Computed values

PBEsol run on tetragonal BaCo2As2 in I4/mmm, (001) biaxial strain, ε = +1.5% finished: volume per atom = 18.8 A^3/atom
r2SCAN run on cubic SrTiO3 in Pm-3m finished: volume per atom = 12.0 A^3/atom; vs expt.: volume 11.91 Å³/atom (diffraction)